With HSE06 hybrid DFT, we obtain for N1 O1 P1 in No. 9 a cell volume per atom of 13 Å³ per atom. With r2SCAN+U, we obtain for Mo1 O6 Sr2 V1 in No. 42 an E$_{f}$ of -2.8 eV/atom. Experiment gives Mo1 O5 U1 (Pcca) a volume of 13.80 Å³/atom (293 K, diffraction). Calculations on Mo1 O5 U1 in No. 17 with r2SCAN+rVV10 yield a cell volume per atom of 14 Å³ per atom. With r2SCAN meta-GGA, we obtain for Eu1 K1 O6 Ti2 in No. 123 an E$_{f}$ of -3.1 eV/atom.